When orthorhombic Br2OV (Immm, orthorhombic) (magnetic ordering: ferromagnetic) is calculated with MVS, the density of states within about 0.4 eV of the Fermi level is 0.306 states/eV per atom, the spin polarisation near the Fermi level is 99.62 % and the largest spin moment on one atom is 1.121 μB. We ran AM05 on rhombohedral InNSc2 (R-3m, rhombohedral) (+1% uniaxial strain parallel to [0001]) and found that its density of states within about 0.2 eV of the Fermi level is 0.529 states/eV per atom and its mean Fermi velocity is 4.429 10⁵ m/s. When monoclinic C6H6S6 (P2_1/c, monoclinic) (+2.4% uniaxial strain parallel to [010]) is calculated with LDA, the mean electron mass is 1.66 m_e. When tetragonal As4SiSnZn2 (I-42m, tetragonal) is calculated with LDA (remark: doubtful: it includes the strain energy of another functional's geometry), the energy of formation is -0.15 eV/atom. We ran AK13 on Ca3Ti2O7 (Cmc21) (+1.5% biaxial strain in the (001) plane) and found that its theoretical smallest direct gap is 2.792 eV. As measured, unstrained Ca3Ti2O7 (Cmc21) has a band gap of 3.94 eV (single crystal, 300 K, optical absorption). We ran r²SCAN on monoclinic HgLi2Se3SiTe (Cm, monoclinic) and found that its mean electron mass is 0.18 m_e. When orthorhombic AsBa4Cl5 (Immm, orthorhombic) is calculated with GGA-PBEsol, the theoretical band gap is 1.47 eV. We ran PET-OMAD-S (machine-learned potential) on orthorhombic Ga2LaMg5 (Immm, orthorhombic) and found that its energy of formation is -0.25 eV/atom. We ran GGA-PBEsol on monoclinic H2LuO2S2Y (Pm, monoclinic) (under biaxial strain of +1.2% in the (001) plane) and found that its theoretical smallest direct gap is 2.961 eV. We ran PBEsol+SOC on YPdSb2 (P4/nmm) and found that its density of states within about 0.4 eV of the Fermi level is 0.547 states/eV per atom. When monoclinic Mo6W (C2/m, monoclinic) (under biaxial strain of +1.6% in the (001) plane) is calculated with EAM (force field), the volume is 16.0 Å³/atom. When trigonal PtS8Sn2V (P-3m1, trigonal) (ferromagnetic (10-10) planes stacked antiferromagnetically) is calculated with r2SCAN+rVV10, the volume is 20.8 Å³/atom. When tetragonal Co3Cu5NiPt (P4mm, tetragonal) is calculated with GGA-PBEsol, the largest spin moment on one atom is 1.661 μB. We ran HSE on monoclinic Cd3SeTe5Zn3 (P2/m, monoclinic) (P = 4.5 GPa) and found that its theoretical band gap is 0.00 eV. We ran MACE-MPA-0+D3(BJ) (machine-learned potential) on tetragonal AsCCl (I4mm, tetragonal) and found that its volume is 36.8 Å³/atom. We ran r2SCAN+D3(BJ)-ATM+SOC on tetragonal AlSc2Zn (P4/mmm, tetragonal) and found that its density of states within about 0.2 eV of the Fermi level is 0.577 states/eV per atom and its mean Fermi velocity is 3.647 10⁵ m/s. We ran PET-OMat-S (machine-learned potential) on monoclinic HfN4Ti2Y (P2/m, monoclinic) and found that its shear modulus (Hill average) is 146.2 GPa, its Young's modulus (Hill average) is 359.4 GPa, its Poisson's ratio (Hill average) is 0.229, its longitudinal speed of sound in a polycrystal is 7.336 km/s, its transverse speed of sound in a polycrystal is 4.350 km/s and its elastic Debye temperature is 640.0 K. When hexagonal CuGaU (P6_3/mmc, hexagonal) is calculated with GGA-PBEsol (remark: without LO-TO splitting), the top optical phonon is 194 cm-1. We ran revTPSS on hexagonal BrHSeSr (P6_3mc, hexagonal) and found that its energy of formation is -1.31 eV/atom. When FeNi6Ge (P4/mmm) (+1.6% uniaxial strain along [001]) is calculated with GGA-PBEsol, the net moment is 0.67 μB/atom. We ran HSE06+D3 on InGa7Se5S3 (P3m1) (at 4.5 GPa) and found that its theoretical smallest direct gap is 1.910 eV. We ran r2SCAN+D3(BJ) on monoclinic In2S3Sb2Te3 (P2/m, monoclinic) (sheared by +1.2% between the [100] and [010] axes) and found that its mean distance to the nearest neighbour is 2.709 Å, its shortest distance from S to its first shell of neighbours is 2.528 Å and its longest distance from S to its first shell of neighbours is 3.111 Å. When monoclinic Ca5MgSTe5 (Cm, monoclinic) (under biaxial strain of -1.5% in the (100) plane) is calculated with evGW0@r2SCAN, the theoretical smallest direct gap is 3.613 eV. We ran r2SCAN+SOC on tetragonal Al8Mn4U (I4/mmm, tetragonal) (remark: doubtful) and found that its density of states within about 0.4 eV of the Fermi level is 0.609 states/eV per atom, its largest spin moment on one atom is 2.690 μB and its largest orbital moment on one atom, in size is 1.137 μB.